Computed values

The (11-20) face of hexagonal Ti2Hf (space group P-6m2, no. 187) (7.0 Å thick) was studied in DFT (PBEsol), where its theoretical band gap equals 0.0 eV.
Within HSE06@PBE, a 2D form of trigonal ordered GaTe0.5Se0.5 (space group P-3m1, no. 164) (2-layer slab) is found to have a theoretical band gap of 1.7 eV. In the lab, GaTe0.5Se0.5 (alloy, monoclinic, C2/m) shows a band gap of 1.8 eV (nanostructure, photoluminescence).
Within DFT (PBEsol), a neutral zinc monovacancy (site 2 of 3) in monoclinic ordered Mg0.4Zn0.6O (space group Cm, no. 8) (30-site supercell) is found to have a net spin moment of the cell of 2 μB and a largest spin moment on one atom of 0.257 μB.
Within DFT (r2SCAN), Pb substituting for In in ScInSi2O7 (space group C2) (1 in 4) (remark: doubtful: it includes the strain energy of another functional's geometry) is found to have a substitution energy of 2.6 eV.
Within optB88-vdW, a 2D form of monoclinic WTaSe4 (space group C2/m, no. 12) (2-layer slab) is found to have a theoretical band gap of 0.0 eV.
A neutral silicon monovacancy (next to 1 Mo, 5 Si and 4 W) in tetragonal ordered W0.5Mo0.5Si2 (space group P4/mmm, no. 123) (24-atom cell, chemical potentials of the pure elements) was studied in DFT (r2SCAN) (remark: doubtful: it includes the strain energy of another functional's geometry), where its formation energy equals 2.9 eV.
The (100) face of monoclinic ordered Mg0.8Zn0.2O (space group C2/m, no. 12) (4.3 Å thick) was studied in r2SCAN+rVV10, where its ionization energy equals 4.5 eV.
Within DFT (PBE), the (0001) face of hcp gold (12.2 Å thick) is found to have a surface energy of 0.7 J/m². In experiments on Au (fcc, Fm-3m), the mean surface energy is 1.4 J/m² (solid surface tension).
The (11-20) face of rhombohedral ordered GaAs0.4Sb0.6 (space group R3m, no. 160) (6.3 Å thick) was studied in DFT (PBEsol), where its electron affinity equals 4.7 eV.
trigonal NbTaHfC3 (space group P3m1, no. 156) was studied in DFT (PBEsol), where its lowest optical phonon at the zone centre (negative if imaginary) equals 113.4 cm⁻¹.
A 2D form of trigonal HfSeTe (space group P3m1, no. 156) (1L) was studied in PBE+D3(BJ), where its cleavage energy equals 0.5 J/m².
tetragonal TiLiKN2 (space group P-4m2, no. 115) was studied in DFT (PBEsol), where its theoretical band gap equals 1.9 eV.
The (010) face of orthorhombic silver sulphide (space group Cmcm, no. 63) (14.8 Å thick) was studied in DFT (PBE), where its theoretical smallest direct gap equals 1.212 eV. Measurements on bulk Ag2S (P21/c) find a band gap of 0.9 eV (300 K).
Within DFT (r2SCAN), the (100) face of monoclinic Mo2W2Ta (space group C2/m, no. 12) (19.4 Å thick) is found to have a surface energy of 3.7 J/m².
A neutral hafnium monovacancy in trigonal Ta2HfC3 (space group P-3m1, no. 164) (24-atom cell, chemical potentials of the pure elements) was studied in DFT-LDA (remark: doubtful: it includes the strain energy of another functional's geometry), where its formation energy equals 7.0 eV.
Within DFT (r2SCAN), the (100) face of orthorhombic NbPSe (space group Immm, no. 71) (3.4 Å thick) (remark: doubtful: it includes the strain energy of another functional's geometry) is found to have a surface energy of 0.8 J/m².